Compound & Symmetry & System & Method & Remark & Result & experiment \\
\hline
SmPtSi3 & I4mm, #107 & -1% biaxial strain in the (001) plane & SevenNet-l3i5 (machine-learned potential) & - & volume per atom 17.8 Å³/atom & - \\
TiSi2C2Sn & P3m1, #156 & at 2 GPa & GGA-PBEsol & - & total magnetic moment per atom 0.05 μB per atom & - \\
RbVCl3 & P63/mmc, #194 & - & r²SCAN & - & largest atomic spin magnetic moment 2.508 μ_B & ordered moment 2.31 μB (for V, neutron diffraction) \\
Sc2Ge2Te5 & P-3m1, #164 & - & GGA-PBE & doubtful: it includes the strain energy of another functional's geometry & formation energy from the elements -0.68 eV/atom & - \\
TiMoCu & F-43m, #216 & - & WC & - & formation energy from the elements 1.03 eV/atom & - \\
InGaP2 & P3m1, #156 & - & GGA-PBEsol & - & volume per atom 22.7 Å³/atom & - \\
germanium selenide & - & sheet & HSEsol & - & ionization potential 4.51 eV & - \\
HfZr2Ti2N5 & R3m, #160 & +2.4% biaxial strain in the (0001) plane, other dimensions held & GGA-PBEsol & - & nearest-neighbor distance averaged over all atoms 2.228 Å; shortest Ti–neighbor distance in the first coordination shell 2.166 Å; maximum first-shell bond length around titanium 2.233 Å & - \\